PBE gives Sb2SeTe2 (space group Cm) a shortest distance between two atoms of 2.782 Å.
PBE+D3(BJ) gives NbMoS4 (space group Pmma) a lattice constant a of 11.89 Å, a lattice constant b of 3.232 Å and a lattice constant c of 5.606 Å.
PBEsol gives Fe substituting for Co (6-fold site) in Ti4Co7Ge6 (space group Im-3m) (1 in 14) a density of states within about 0.4 eV of the Fermi level of 0.571 states/eV per atom.
PBEsol predicts that Cd5SeTe4 (space group R3m) has a lattice constant a of 4.538 Å, a lattice constant c of 55.48 Å, a density of 5.797 g/cm³, a mean distance to the nearest neighbour of 2.757 Å and a shortest distance between two atoms of 2.640 Å.
PBEsol predicts that a neutral lithium monovacancy (V_Li) (10-fold site) in Li2CdSnGe2 (space group R3m) (24-atom supercell, referenced to the pure elements) has a formation energy of 1.15 eV.
PBEsol gives SrMgSe2 (space group P4/mmm) a bulk modulus of 52 GPa.
PBEsol gives the (11-20) surface plane of cadmoselite (cadmium(II) selenide) (film thickness 8.6 Å) an ionization energy of 5.83 eV. When CdSe (P63mc) is measured, the ionisation energy is 6.6 eV (photoemission threshold).
PBE predicts that the (100) surface plane of GaAl4P5 (space group I-4) (film thickness 13.1 Å) has a surface energy of 1.47 J/m².
LDA gives GdCl3 (space group P63/m) a largest spin moment on one atom of 6.931 μB.
PBE predicts that Li2Pd2PtSN8 (space group C2/m) has a calculated band gap of 0.00 eV.
vdW-DF2 predicts that Cs2ReCl6 (cesium hexachlororhenate(IV)) (space group Fm-3m) has a largest spin moment on one atom of 2.235 μB.
LDA gives the (010) surface plane of Ag2CuAl (space group Cm) (film thickness 5.9 Å) a density of states within about 0.2 eV of the Fermi level of 0.281 states/eV per atom.
PBE predicts that a neutral tungsten antisite on the germanium site (W_Ge) in WGe2SiO8 (space group Immm) (24-site supercell) has a density of states within about 0.4 eV of the Fermi level of 0.293 states/eV per atom.
r2SCAN gives Zr2SnGeO8 (space group I-42m) a formation energy of -2.73 eV per atom.
PBEsol predicts that InAl2As2Sb (space group Imm2) has a volume of 26.4 Å³ per atom.
LDA predicts that ZrSSe (space group P-6m2) has a density of states within about 0.4 eV of the Fermi level of 0.332 states/eV per atom.
r2SCAN gives cubic perovskite potassium metatantalate a calculated widest gap near the Fermi level of 2.584 eV and a calculated gap between filled and empty levels of 2.584 eV. In the lab, it shows a band gap of 3.5 eV (powder, diffuse reflectance).
PBEsol predicts that PNbO4 (space group Pna21) has a volume of 13.0 Å³ per atom.
PBEsol predicts that Al4GeO8 (space group C2/m) has a shortest distance between two atoms of 1.751 Å.
r2SCAN predicts that Ta2AsP (space group Imm2) has a formation energy of -0.82 eV per atom.
PBE gives the (001) surface plane of PdNiSi2 (space group P21/m) (film thickness 5.8 Å) a work function of 4.64 eV.
PBE predicts that the (100) surface plane of Ru3Co (space group Imm2) (film thickness 4.0 Å) has a magnetic moment of 0.46 μB per atom.
MACE-MPA-0 (machine-learned potential) gives a neutral oxygen interstitial (O_i) in HfZrO4 (hafnium zirconate) (space group Cmmm) (24-atom supercell, referenced to the pure elements) a formation energy of 1.46 eV.
rev-vdW-DF2 gives a 2D form of orthorhombic germanium(II) sulfide (1-layer) an ionization energy of 5.11 eV. When GeS (orthorhombic (GeS-type, Pnma)) is measured, the ionisation energy is 5.7 eV (photoemission).
MACE-MPA-0 (machine-learned potential) gives ZrGe2Si3N8 (space group Pm) a shear modulus (Hill average) of 40.21 GPa, a Young's modulus (Hill average) of 111.7 GPa, a highest zone-centre vibration of the computed cell of 873.9 cm⁻¹, an energy of mixing from Ge3Si3N8 and Zr3Si3N8 in the Pm structure of 38.60 meV/atom, a Poisson's ratio (Hill average) of 0.389 and a longitudinal speed of sound in a polycrystal of 7.288 km/s.
r2SCAN+D3(BJ) gives a sheet of 2H-NbSe2 (space group P63/mmc) (3 layers) a calculated band gap of 0.00 eV. Experiment gives bulk NbSe2 (2H, P63/mmc) a band gap of 0 eV (a metal, no gap).
r2SCAN predicts that a neutral silicon antisite on the germanium site (Si_Ge) in Ti2SiGe (space group P2/m) (24-atom supercell, referenced to the pure elements) has a formation energy of -0.10 eV.
RPBE gives a 2D form of BiSbTe3 an ionization energy of 5.13 eV.
rev-vdW-DF2 predicts that the (100) surface plane of matlockite-type PbFBr (film thickness 4.1 Å) has a calculated smallest direct gap of 3.526 eV.
PBEsol predicts that the (10-11) surface plane of CaCd2Sb2 (space group P-3m1) (film thickness 7.1 Å) has a mean distance to the nearest neighbour of 2.843 Å, a distance between the film's outermost nuclei of 7.108 Å and a shortest distance between two atoms of 2.750 Å.
PBE gives the (010) surface plane of Ta3CN2 (space group Amm2) (film thickness 9.2 Å) a work function of 4.46 eV.
LDA gives a sheet of MoSSe (space group P3m1) (1 layer) (remark: doubtful) an ionization energy of 5.55 eV.